Computed values

When nitrogen on the carbon site (site 3 of 5) in PbSi4C5 (R3m, No. 160) (substituted fraction x = 1/15) is calculated with revTPSS (remark: doubtful), the total magnetic moment per cell is 0.112 Bohr magnetons and the maximum site-projected spin moment is 0.015 Bohr magnetons.
We ran PET-OMat-S (machine-learned potential) on HgSiN2 (P3m1, No. 156) and found that its ΔHf is 0.21 eV per atom.
When Cd3HgTe4 (P-43m) is calculated with PBEsol+D3(BJ), the mean atomic volume is 32.8 A^3/atom.
We ran PBE0@PBE on a zincblende gallium nitride(110) slab (F-43m, No. 216) (11.3 Å thick layer) and found that its VBM depth below vacuum is 6.97 eV. When GaN (P63mc) is measured, the ionisation energy is 7.5 eV (p-type; sum of electron affinity and band gap).
When FeCoB2 (P21/m, No. 11) is calculated with PET-OMat-S (machine-learned potential) (remark: without LO-TO splitting), the highest optical phonon frequency at Γ is 727 cm^-1.
We ran GGA-PBEsol on the (001) surface of rock-salt CsBr (Fm-3m) (10.8 Å film) and found that its VBM depth below vacuum is 5.68 eV. In experiments on CsBr (Pm-3m), the ionisation energy is 7.29 eV (photoelectric threshold).
When boron on the nitrogen site (next to 3 Hf and 3 Ti) in Hf2Ti3CN4 (R-3m, No. 166) (25% B doping) is calculated with GGA-PBEsol, the DOS near EF (about ±0.4 eV) is 0.352 states/eV per atom.
When Bi4AsTe4Cl (C2/m) is calculated with PBE+D3(BJ), the mean atomic volume is 31.5 A^3/atom.
We ran GGA-PBEsol on a neutral missing boron atom (site 2 of 2) in GaAl3B2N6 (Cm, No. 8) (36-atom simulation cell) and found that its total magnetic moment per cell is 1 Bohr magnetons and its maximum site-projected spin moment is 0.310 Bohr magnetons.
When tungsten on the niobium site in Li2TaNbO6 (R-3, No. 148) (substituted fraction x = 1/4) is calculated with GGA-PBEsol (remark: doubtful), the energy of substitution is 2.44 eV.
We ran GGA-PBE on Ti2AlN3 (P-1) and found that its DOS near EF (about ±0.4 eV) is 0.279 states/eV per atom.
When a GeSi2N4(010) slab (P21/m, No. 11) (4.5 Å thick layer) is calculated with HSE06@PBE, the calculated E_gap is 1.91 eV.
When neutral lanthanum on the yttrium site (next to 12 Al, 2 La and 2 Y) in LaY3Al8 (P-4m2, No. 115) (24-atom cell, chemical potentials of the pure elements) is calculated with PET-MAD-S 1.6 (machine-learned potential), the formation energy is 0.22 eV.
When a Pb2STe(11-20) slab (R-3m, No. 166) (8.9 Å thick layer) is calculated with LAK, the VBM depth below vacuum is 4.80 eV.
When the (100) surface of TiZrO4 (P-421m) (4.8 Å film) is calculated with PET-OMat-S (machine-learned potential), the surface formation energy is 0.74 J/m².
We ran r2SCAN+rVV10 on a neutral missing tantalum atom in TaMoS4 (P-6m2, No. 187) (24-atom supercell at +1% (0001) epitaxial strain) and found that its DOS near EF (about ±0.4 eV) is 0.285 states/eV per atom.
We ran revPBE on an IrCoGeSi(100) slab (P21, No. 4) (9.3 Å thick layer) and found that its calculated E_gap is 0.00 eV.
When an isolated sheet of SbVC2 (R3m, No. 160) (3-layer slab) is calculated with HSE (remark: doubtful), the VBM depth below vacuum is 5.93 eV.
When Mg3SbAs (Cmme, No. 67) is calculated with PET-OMat-S (machine-learned potential), the polycrystalline shear modulus in the Voigt-Reuss-Hill approximation is 22.98 GPa, the VRH-averaged elastic modulus E is 58.49 GPa, the highest phonon frequency at q = 0 for the cell used in the calculation is 317.7 cm^-1, the νH is 0.272, the polycrystalline longitudinal sound velocity is 4.673 km s⁻¹ and the polycrystalline shear wave velocity is 2.614 km s⁻¹.
We ran r2SCAN+D3(BJ) on a gallium-I(010) slab (7.6 Å thick layer) and found that its DOS near EF (about ±0.2 eV) is 0.380 states/eV per atom.
We ran GGA-PBE on ScGaS3 (P3m1) (remark: doubtful: it includes the strain energy of another functional's geometry) and found that its ΔHf is -1.26 eV per atom.
When a neutral missing oxygen atom in sodium cuprate(III) (Cmcm, No. 63) (32-atom cell, chemical potentials of the pure elements) is calculated with PBE+D4 (remark: doubtful: it includes the strain energy of another functional's geometry), the formation energy is 2.01 eV.
When LaCu2 (P6/mmm, No. 191) is calculated with GGA-PBEsol, the mean atomic volume is 19.7 A^3/atom. In the lab, it shows a volume of 20.76 Å³/atom (diffraction).
When neutral scandium on the niobium site in ScNbB2 (Pmc21, No. 26) (32-atom simulation cell) is calculated with GGA-PBE, the DOS near EF (about ±0.4 eV) is 0.539 states/eV per atom.
When Zn2Cd2SSeTe2 (Pmm2, No. 25) is calculated with HSE06@PBE, the calculated E_gap is 1.21 eV.
When a TiMo(100) slab (Cmmm, No. 65) (7.9 Å thick layer) is calculated with GGA-PBE, the surface formation energy is 2.39 J/m².
When an InAlAsP(11-20) slab (P3m1, No. 156) (8.2 Å thick layer) is calculated with HSE06@PBE, the calculated E_gap is 2.38 eV.
When hafnium on the titanium site in a sheet of titanium diselenide (14.3% Hf doping) is calculated with GFN1-xTB (tight binding), the DOS near EF (about ±0.4 eV) is 0.964 states/eV per atom.
When the (110) surface of Ru2Cu3Al5 (C2/m) (11.9 Å film) is calculated with GGA-PBEsol, the mean NN distance is 2.481 Å, the distance between the top and bottom atomic planes of the slab is 10.97 Å and the closest atom–atom distance is 2.436 Å.
We ran SCAN on a neutral Si vacancy in Ge3Si3N8 (R3) (28-atom cell, from the pure elements) (remark: doubtful: it includes the strain energy of another functional's geometry) and found that its formation energy is 9.89 eV.
We ran GGA-PBE on a neutral P vacancy (site 3 of 5) in Ga6P5As (P3m1) (36-atom cell) and found that its calculated highest occupied to lowest unoccupied eigenvalue gap is 0.000 eV.
We ran GGA-PBE on a NiAs-type chromium monotelluride(11-20) slab (8.2 Å thick layer) and found that its DOS near EF (about ±0.4 eV) is 0.513 states/eV per atom, its DOS spin polarization near EF is 66.81 % and its maximum site-projected spin moment is 3.462 Bohr magnetons.